First-principles data

r²SCAN predicts that Si2ON2 (space group Cmc21) has a mean atomic volume of 11.8 Å³ per atom. As measured, it has a volume of 11.82 Å³/atom (diffraction).

r²SCAN gives monoclinic AgCuSnS$_3$ (space group Cc) a ρ of 4.85 g/cm³, an energy relative to competing phases of 14 meV per atom and a cohesive energy (E$_{coh}$) of 3.51 eV atom⁻¹.

HSE predicts that LiCdSb (space group F-43m) has a mean atomic volume of 24.3 Å³ per atom.

GGA-PBEsol gives tetragonal CaF (space group P4/nmm) a resistivity ρ at 300 K of 7.1 μΩ cm.

r²SCAN predicts that tetragonal CuThNTe (space group P4/nmm) has a mean atomic volume of 20.3 Å³ per atom.

r2SCAN+rVV10 gives trigonal NaAlP$_2$S$_6$ (space group P$\bar{3}$1c) a calculated VBM–CBM gap of 2.96 eV.

r²SCAN gives orthorhombic Sc$_2$TeS$_2$ (space group Immm) a mean atomic volume of 25.2 Å³ per atom.

r²SCAN gives CaNbO3(OH) (space group Cm) a calculated VBM–CBM gap of 2.59 eV.

rev-vdW-DF2 gives monoclinic SBr$_3$Cl (space group Pc) a ρ of 3.36 g/cm³.

HSE predicts that monoclinic Ge$_2$OF$_2$ (space group C2/m) has a calculated E$_g$^dir of 4.39 eV.

r²SCAN gives YRu2Si2 (space group I4/mmm) a r2SCAN resistivity of a square wire of width 8 nm at 300 K of 21.9 μΩ cm.

r2SCAN+rVV10 gives sulvanite-type Cu$_3$NbS$_4$ a ρ of 4.25 g/cm³, an energy relative to competing phases of -28 meV per atom and a cohesive energy (E$_{coh}$) of 4.62 eV atom⁻¹.

r²SCAN predicts that monoclinic Cs$_2$MoO$_2$F$_4$ (space group Cm) has a ΔH$_f$ of -2.81 eV atom⁻¹.

r2SCAN+rVV10 predicts that monoclinic NaAsSeS (space group Cc) has a ΔH$_f$ of -0.69 eV atom⁻¹.

r2SCAN+rVV10 predicts that rhombohedral CsSnCl$_3$ (space group R$\bar{3}$c) has a calculated VBM–CBM gap of 1.02 eV. Measurements on CsSnCl3 (phase not stated) find an optical gap of 2.88 eV (optical transmission).

r2SCAN+U predicts that cubic Mn$_2$In$_2$O$_7$ (space group Fd$\bar{3}$m) has a conduction-band density of states effective mass of 0.25 m_0, a minimum interband spacing to the next-higher band over near-edge electron states of 1.03 eV, a minimum directional electron effective mass of 0.40 m_0, a maximum directional electron effective mass of 0.40 m_0, a vertical energy gap from the conduction band edge to the next band up of 1.10 eV and a DOS effective mass m$_d$* for holes of 14.25 m_0.